Calculated properties

| Crystal | Space group | Case | Theory | Remark | Electronic permittivity | experimental value |
|---|---|---|---|---|---|---|
| X2-Y2SiO5 | C2/c | on the r2SCAN structure | PBEsol | on the structure from r²SCAN | 3.55 | electronic permittivity = 3.12 (middle principal value, infrared generalized ellipsometry) |
| ceria (CeO₂) | - | at the r2SCAN+D4 geometry | r2SCAN | - | 6.91 | electronic permittivity = 5.31 (fluorite) |